Computed values

* InRh₃Sc₂ (space group P3̄m1, trigonal): GGA-PBEsol theoretical density 8.85 g/cm3, DOS at the Fermi level 0.24 per eV per atom
* EuLi₄P₂ (space group R3̄m, rhombohedral): r2SCAN meta-GGA V/N 17 A^3/atom
* SbSeI (space group Pnma): the Wannier-Mott model (on r2SCAN's masses and permittivity) effective Bohr radius of the Mott-Wannier exciton 23.2 Å, Wannier–Mott exciton Rydberg energy Ry* 0.029 eV
* La2YAg2 (space group P4/mbm): a learned potential, which relaxed it where DFT didn't volume from machine-learning force field relaxation without DFT refinement 28.40 A^3/atom, formation energy of the structure optimised solely with a machine-learnt potential -0.168 eV/atom, ML-predicted energy above hull at the ML-relaxed geometry 43 meV/atom
* HgMgNa₂Sn₂ (space group P4/mmm, tetragonal): r2SCAN+rVV10, for the best-conducting or the mean polarisation energy ħω_pl of the lowest plasma resonance (highest-conductivity or mean polarisation) 11.22 eV
* AuSiY (space group P6₃mc, hexagonal): r2SCAN meta-GGA V/N 21 A^3/atom [experimental value: volume = 20.03 Å³/atom (diffraction)]
* NaWO2N (space group I4cm): HSE06 hybrid DFT calculated band gap 2.0 eV
* AsRbSn (space group P6₃mc, hexagonal): HSE06 hybrid DFT calculated band gap 0.9 eV